Computed values

At the DFT (PBEsol) level, a neutral Ru-site vacancy (site 2 of 2) in Ti₅Ru₄Zn (P4/mmm) (40-atom cell, from the pure elements) shows an E_form of 3.05 eV.
At the PET-OMat-S (machine-learned potential) level, Sn on the Al site (15-fold site) in Fe₃Al₂Si₃ (P-1) (1 in 8) shows a ΔE_sub of 1.60 eV.
According to GAM, a slab cut parallel to the (100) plane of Zr₂Ge (about 8 Å thick) has a theoretical VBM–CBM gap of 0.00 eV.
At the HSE06 hybrid DFT level, Ti₄SiGeW₂C₈ (Cm) (remark: doubtful: it includes the strain energy of another functional's geometry) shows an excess enthalpy over a mechanical mixture of P3m1 Ti₂SiWC₄ and P3m1 Ti₂GeWC₄ of -1.648 meV per atom.
At the SevenNet-l3i5 (machine-learned potential) level, RuCo₅Cu₂ (Immm) shows a bulk modulus K of 230 GPa.
At the OFR2 level, neutral interstitial Bi in PbBi₂Po₄ (R-3m) (28-atom cell, from the pure elements) (remark: doubtful: it includes the strain energy of another functional's geometry) shows an E_form of 1.61 eV.
At the DFT-LDA level, PbCdSn2S4 (C2/m) (remark: doubtful: the gap is so narrow that the bands may be inverted) shows a harmonic average of the effective mass of holes over crystal directions of 0.208 mₑ.
At the optPBE-vdW level, YPdZn (P-62m) (remark: doubtful: it includes the strain energy of another functional's geometry) shows a ΔH_f of -0.77 eV/atom.
At the HSE06 hybrid DFT level, vanadium on the Nb site in NbW₃Mo₂C₃ (P3m1) (1 in 4) shows a ΔE_sub of 0.13 eV.
At the HSE06 hybrid DFT level, the ZnP₂ (100) surface (Pna2₁) (13.8 Å film) shows a theoretical VBM–CBM gap of 2.17 eV. Experimentally, ZnP2 (P43212) has a band gap of 2.22 eV (roughly, an indirect gap, at 4.2 K, by optical absorption, on a single crystal).
At the r2SCAN meta-GGA level, the Hf₂CrRh (110) surface (P4/mmm) (6.8 Å film) shows an electron work function of 4.12 eV.
According to DFT-LDA, the MgZrAl (10-10) surface (P-62m) (6.8 Å film) has an electron work function of 3.99 eV.
According to DFT (PBEsol), Pd substituting for Co in Ti3Co (Cmcm) (1 in 6) has a mean density of states in a window of roughly ±0.4 eV centred on E_F of 1.277 states/eV per atom.
At the HSEsol level, the MnNi₄Ge (100) surface (C2/m) (11.2 Å film) shows a net spin moment of 1.06 μB per atom.
According to DFT (PBEsol), a neutral P-site vacancy in glaserite-type Rb₃LuP₂O₈ (42-atom cell, from the pure elements) has an E_form of 11.72 eV.
According to HSE06 hybrid DFT, Ag on the Pd site in YPdAl₅ (P4/mmm) (1 in 4) has a ΔE_sub of 2.79 eV.
According to HSE06 hybrid DFT, Mn on the Fe site (site 2 of 2) in CaFe₂BiO₆ (R3) (25% Mn) has a net spin magnetic moment per cell of 17 μB and a largest atomic spin magnetic moment of 4.037 μB.
At the LAK level, Li on the Sn site in rock-salt SnSe (1 in 16) (remark: doubtful: it includes the strain energy of another functional's geometry) shows a ΔE_sub of -1.64 eV.
According to HSE03, CoNiSi (Pnma) has a mean density of states in a window of roughly ±0.4 eV centred on E_F of 0.591 states/eV per atom.
According to MACE-MPA-0 (machine-learned potential), P on the N site (next to 2 Fe) in Ca₂FeN₂ (C2/m) (1 in 12) (remark: not the ground state) has a ΔE_sub of 0.50 eV.
According to HISS, kagome-staircase Ni₃V₂O₈ has a theoretical largest E_g near the Fermi energy of 4.518 eV, a theoretical ε(lowest unoccupied) − ε(highest occupied) of 4.518 eV and a largest atomic spin magnetic moment of 1.763 μB. Experimentally, it has a band gap of 2.29 eV (Kagome staircase, single crystal, 300 K, optical absorption) and an ordered moment of 2.28 μB (single crystal, for Ni, 0.1 K, single-crystal neutron diffraction).
At the DFT (PBEsol) level, Zr substituting for Fe in Fe3Ge (Pm-3m) (8.33% Zr) shows a lattice parameter a of 3.652 Å, a mean distance between the dopant and its 12 nearest neighbours of 2.667 Å and a change in average atomic volume of 5.845 %.
According to r2SCAN meta-GGA, the Ca₆Pt₅Au (001) surface (Immm) (7.3 Å film) has a surface formation energy of 0.92 J/m2.
At the r2SCAN meta-GGA level, the Pb₄S₃Se (010) surface (P2₁/m) (6.3 Å film) shows an EA of 3.81 eV.
According to HSE06 hybrid DFT, Al on the Si site in BaSi₂ (P4₃32) (1 in 32) has a ΔE_sub of 0.31 eV.
At the r2SCAN meta-GGA level, Y₈Sb₃PTe₄ (R-3m) shows a lattice parameter a of 8.647 Å and a c lattice constant of 21.37 Å.
At the r2SCAN+D3(BJ) level, F on the O site in BaSr₃Sb₂O (I4mm) (1 in 5) shows a ΔE_sub of 0.34 eV.
At the PET-MAD-S 1.6 (machine-learned potential) level, the (11-20) surface of MgPb3S4 (R-3m) (6.1 Å film) shows a surface formation energy of 0.60 J/m2.
According to PET-OMat-S (machine-learned potential), the TaTcIrAl (110) surface (F-43m) (6.5 Å film) has a surface formation energy of 2.57 J/m2.
At the r2SCAN meta-GGA level, Au₈Cu₃ (C2/m) shows a mean density of states in a window of roughly ±0.4 eV centred on E_F of 0.281 states/eV per atom.
According to DFT (PBEsol), Au on the Pt site in V₆PtIn (Pm-3) (1 in 4) has a mean density of states in a window of roughly ±0.4 eV centred on E_F of 1.274 states/eV per atom.
According to r2SCAN meta-GGA, WZ InP has a polycrystalline shear modulus in the Voigt-Reuss-Hill approximation of 34.27 GPa, a Young's modulus (Voigt–Reuss–Hill average) of 88.05 GPa, an elastic constant C11 of 117.6 GPa, an elastic constant C12 of 49.15 GPa, an elastic constant C13 of 35.81 GPa and an elastic constant C33 of 136.5 GPa. In experiments on InP (F-43m), the shear modulus is 34 GPa and the Young's modulus is 89 GPa.